Mg3HfTi2N6 (C2/m) | SevenNet-l3i5 (machine-learned potential) | energy of formation -1.4 eV/atom
Pb2HgS2I2 (C2/m) | TM (remark: doubtful: it includes the strain energy of another functional's geometry) | energy of formation -0.6 eV/atom
SrCaY4O8 (F-43m) | r²SCAN | energy of formation -3.7 eV/atom
ordered Hf0.5Zr1.5Se3 (R3) | r²SCAN | energy of formation -1.5 eV/atom
WPtCu (P4/nmm) | r²SCAN+rVV10 | energy of formation -0.2 eV/atom
eulytine (bismuth orthosilicate) | r²SCAN+D3(BJ) | energy of formation -2.2 eV/atom
HfZrTaWSi2 (Pmn21) | MACE-MPA-0 (machine-learned potential) | energy of formation -0.7 eV/atom
NbAu2Zn3 (P4/mmm) | r²SCAN+SOC (remark: doubtful: it includes the strain energy of another functional's geometry) | energy of formation -0.2 eV/atom
MoAl2 (Cmcm) | SCAN+rVV10 (remark: doubtful: it includes the strain energy of another functional's geometry) | energy of formation -0.3 eV/atom
Ti5NbCo4 (P4/mmm) | optB88-vdW (remark: doubtful: it includes the strain energy of another functional's geometry) | energy of formation -0.3 eV/atom
Cs2CdGeTe4 (I-42m) | TM (remark: doubtful: it includes the strain energy of another functional's geometry) | energy of formation -0.6 eV/atom
IrRu3Pt2Ni2Si8 (Cm) | PET-OMat-S (machine-learned potential) | energy of formation -0.5 eV/atom
WMn2Ga (P4/mmm) | HSE06 (remark: doubtful: it includes the strain energy of another functional's geometry) | energy of formation 0.4 eV/atom
Y2RuFe3 (P63/mmc) | HSE06 (remark: doubtful: it includes the strain energy of another functional's geometry) | energy of formation 0.0 eV/atom
ordered In0.75Ga0.25Se (Cm), free-standing 2D crystal, 1 layer thick | r²SCAN+D3(BJ) | energy of formation -0.6 eV/atom
MgRuCoGe (F-43m) | r²SCAN | energy of formation -0.1 eV/atom
Hf3Ti4N7 (R3m) | MACE-MPA-0 (machine-learned potential) | energy of formation -1.8 eV/atom
TiSnSSe3 (Cm), sheet, 1 layer | MACE-MPA-0 (machine-learned potential) (remark: doubtful: it includes the strain energy of another functional's geometry) | energy of formation -0.7 eV/atom
ScHf4Rh5 (P4/mmm) | PET-OMat-S (machine-learned potential) | energy of formation -0.9 eV/atom
RuCo4Al4Si (Amm2) | PET-OMat-S (machine-learned potential) | energy of formation -0.6 eV/atom
Ta3W2Mo (P3m1) | PET-OMat-S (machine-learned potential) | energy of formation -0.1 eV/atom
Zr2Al3 (Fdd2) | HSE06 (remark: doubtful: it includes the strain energy of another functional's geometry) | energy of formation -0.6 eV/atom; vs experiment: formation enthalpy -298 kJ/mol (orthorhombic Al3Zr2 type (oF40), 298 K, solution calorimetry in liquid Al)
Ba3PbO4 (Amm2) | rev-vdW-DF2 | energy of formation -2.4 eV/atom
AuCoS2 (R-3m) | GAM (remark: doubtful: it includes the strain energy of another functional's geometry) | energy of formation 0.0 eV/atom